DFT results

Calculations on MoC (P63/mmc) (at the lattice parameters of MoN) with PBE (remark: doubtful: the average over energy may be far from the value at the Fermi level itself, and can even change the other way) yield a density of states within about 0.4 eV of the Fermi energy of 0.344 states/eV per atom.

With LDA, we obtain for Ga3O4 (Fd-3m) a density of states within about 0.4 eV of the Fermi energy of 0.206 states/eV per atom.

Calculations on Ti3MoSi8 (P2/m) with optB88-vdW yield a density of states within about 0.4 eV of the Fermi energy of 0.578 states/eV per atom.

Calculations on CoFe2O4 (Fd-3m) (+1.5% biaxial strain in the (001) plane, other dimensions held) with PBEsol yield a density of states within about 0.4 eV of the Fermi energy of 0.830 states/eV per atom, a spin polarization near E_F of -92.94 %, a maximum local spin moment of 2.221 μB, a strain energy per atom of 6.053 meV atom⁻¹ and an average in-plane normal stress (+ tensile, − compressive) of 7.048 GPa.

With PBE, we obtain for HfW2Mo3N6 (P-3m1) (under 2 GPa) a density of states within about 0.4 eV of the Fermi energy of 0.389 states/eV per atom.

Calculations on TaSiC2 (P3m1) with AM05 (remark: doubtful) yield a density of states within about 0.4 eV of the Fermi energy of 0.188 states/eV per atom.

Calculations on ordered Hf0.5Zr0.5ReSi (Amm2) (-0.75% uniaxial strain parallel to [100]) with PBEsol yield a density of states within about 0.4 eV of the Fermi energy of 0.257 states/eV per atom.

Experiment gives unstrained Gd2Mo2O7 (Fd-3m) an ordered moment of 5.7 μB (for Gd, 1.7 K, neutron powder diffraction). Calculations on pyrochlore Gd2Mo2O7 (+1% uniaxial strain parallel to [001]) with PBEsol yield a density of states within about 0.4 eV of the Fermi energy of 0.491 states/eV per atom, a spin polarization near E_F of 16.17 %, a maximum local spin moment of 6.796 μB, a strain energy per atom of 0.771 meV atom⁻¹ and an axial stress under uniaxial loading (tensile positive) of 2.269 GPa.